GGA-PBEsol gives LuFe₂CoC in #123 (remark: doubtful: two programs disagree under PBEsol) a net spin moment of 0.4 μ_B/atom. PBE+U predicts that Li₄BiMn₃O₈ in #166 has a net spin moment of 0.8 μ_B/atom. EV93 gives MnBeSe₂ in #115 (parallel spins) a net spin moment of 1.2 μ_B/atom. r²SCAN gives La₃Co₂O₇ in #63 a net spin moment of 0.0 μ_B/atom. WC gives FeAlSn in #107 (+2.25% (001) biaxial strain) a net spin moment of 0.3 μ_B/atom. When unstrained PtNi3 (Cu3Au type (L1_2), ordered, Pm-3m) is measured, the saturation moment per atom is 0.38 μB (annealed, ordered; extrapolated to 0 K). TPSS gives L12 PtNi₃ (applied [110]–[001] shear of +3.6%) a net spin moment of 0.6 μ_B/atom. vdW-DF-cx gives Rb₂MnFeC₆N₆ in #225 (with the lattice vectors of Cs₂MnFeC₆N₆) (remark: doubtful: a control may not isolate what it is meant to, or may not be quite as described) a net spin moment of 0.1 μ_B/atom. Measurements on Fe0.25Co0.25Ni0.25Pd0.25 (alloy, Fm-3m) find a saturation moment per atom of 1.458 μB (50 K, isothermal magnetization curve). GGA-PBEsol gives FeCoPdNi in P2/m a net spin moment of 1.4 μ_B/atom. PBEsol+SOC predicts that TaVGe in #189 has a net spin moment of 0.3 μ_B/atom. Experimentally, SrRuO3 (orthorhombic distorted perovskite (GdFeO3 type), Pnma) at ambient pressure has a saturation moment per atom of 0.28 μB (high-field magnetization). LDA predicts that SrRuO₃ in #140 (under an applied pressure of 4.5 GPa) has a net spin moment of 0.2 μ_B/atom. r²SCAN gives Co₄NiCu₃ in #166 a net spin moment of 1.0 μ_B/atom. WC predicts that CoRuAs in #216 (remark: doubtful) has a net spin moment of 0.0 μ_B/atom. BLYP gives TiCrAs₂ in #26 a net spin moment of 0.5 μ_B/atom. r²SCAN gives TiMnCoGa in #216 (-2.4% (001) biaxial strain, out-of-plane dimension fixed) (remark: doubtful) a net spin moment of 1.0 μ_B/atom. HSE predicts that SmMn₂Sn₂ in #139 (remark: not the ground state) has a net spin moment of 2.8 μ_B/atom. r²SCAN gives LaMnAl₆ in #123 (magnetic ordering: ferromagnetic) a net spin moment of 0.4 μ_B/atom.